According to DFT (PBEsol), a neutral Pb vacancy (V_Pb) in rhombohedral Pb2 S1 Se1 (space group R-3m) (calculated in a cell of 28 atoms) has a computed max. energy gap near E_F of 0.505 eV and a computed energy gap between occupied and unoccupied states of 0.000 eV. In experiments on undoped PbS0.5Se0.5 (alloy, Fm-3m), the band gap is 0.33 eV (300 K).
At the DFT (PBEsol) level, Mg substituting for In in Y2ScInN4 (space group C2/m) (1 in 4) shows a computed max. energy gap near E_F of 0.865 eV and a computed energy gap between occupied and unoccupied states of 0.000 eV.
At the DFT (PBE) level, trigonal Al1 Ga3 In2 N6 (space group P3m1) shows a computed max. energy gap near E_F of 0.466 eV and a computed energy gap between occupied and unoccupied states of 0.466 eV.
At the DFT (r2SCAN) level, a two-dimensional crystal of Hf2 S6 Sn1 shows a computed max. energy gap near E_F of 1.469 eV and a computed energy gap between occupied and unoccupied states of 1.469 eV.
At the HSE06@PBE level, monoclinic Mo4 S7 Se1 (space group Cm) shows a computed max. energy gap near E_F of 1.243 eV and a computed energy gap between occupied and unoccupied states of 1.243 eV.
According to B3LYP, a neutral Si-on-C antisite defect (Si_C) (next to 1 Hf and 3 Si) in tetragonal C5 Hf1 Si4 (space group I-4) (calculated in a cell of 40 atoms) has a computed max. energy gap near E_F of 2.379 eV and a computed energy gap between occupied and unoccupied states of 2.379 eV.
At the optB86b-vdW level, a neutral F vacancy (V_F) in cubic SrF2 (space group Fm-3m) (calculated in a cell of 24 atoms) shows a computed max. energy gap near E_F of 5.349 eV and a computed energy gap between occupied and unoccupied states of 0.667 eV.
At the DFT (PBE) level, a Br substitutional on S (Br_S) in rhombohedral Al1 In1 S3 (space group R3c) (substituted fraction x = 1/18) shows a computed max. energy gap near E_F of 1.198 eV and a computed energy gap between occupied and unoccupied states of 0.000 eV.
At the PBE0 level, a Zn substitutional on Al (Zn_Al) (site 1 of 2) in rhombohedral Al2 In1 O6 Sc1 (space group R3) (substituted fraction x = 1/8) shows a computed max. energy gap near E_F of 4.740 eV, a computed energy gap between occupied and unoccupied states of 0.000 eV, a total spin magnetic moment of the cell of 1 μB and a maximum local spin moment of 0.114 μB.
At the WC level, a neutral Cu interstitial in Pb5S4Se (space group C2/m) (30-atom cell) shows a computed max. energy gap near E_F of 0.255 eV and a computed energy gap between occupied and unoccupied states of 0.000 eV.
According to HSEsol, a Si substitutional on N (Si_N) (next to 4 In, 1 Sc and 1 Y) in tetragonal In1 N3 Sc1 Y1 (space group I4mm) (substituted fraction x = 1/15) has a computed max. energy gap near E_F of 0.561 eV, a computed energy gap between occupied and unoccupied states of 0.561 eV, a total spin magnetic moment of the cell of 1 μB and a maximum local spin moment of 0.286 μB.
At the DFT (PBE) level, a Bi substitutional on Sn (Bi_Sn) in tetragonal Si5 Sn1 (space group I-4m2) (substituted fraction x = 1/5) shows a computed max. energy gap near E_F of 0.318 eV and a computed energy gap between occupied and unoccupied states of 0.000 eV.
At the r2SCAN+D3(BJ) level, N substituting for O (site 3 of 4) in CuGaW2O8 (space group P2) (6.25% N) shows a computed max. energy gap near E_F of 0.854 eV and a computed energy gap between occupied and unoccupied states of 0.000 eV.
According to DFT-LDA, a neutral Ga-on-In antisite (site 3 of 3) in InGaSe2 (space group P3m1) (36-atom cell) has a computed max. energy gap near E_F of 0.334 eV and a computed energy gap between occupied and unoccupied states of 0.334 eV.
According to DFT (PBEsol), monoclinic Ge1 Mg2 O6 Si1 (space group Cm) has a computed max. energy gap near E_F of 3.388 eV and a computed energy gap between occupied and unoccupied states of 3.388 eV.
According to PBEsol0, a neutral Gd vacancy (site 2 of 3) in LaGd3O6 (space group Pm) (30-atom cell) (remark: doubtful) has a computed max. energy gap near E_F of 3.769 eV, a computed energy gap between occupied and unoccupied states of 1.001 eV, a total spin magnetic moment of the cell of 53 μB and a maximum local spin moment of 6.860 μB.